Cs3NpO2Cl4 (C2/c): calculated and measured properties

Volume: calculated: r2SCAN+U 32.66 Å³/atom; r2SCAN+rVV10 31.31 Å³/atom | expt.: 32.08 Å³/atom (diffraction); 31.91 Å³/atom (diffraction)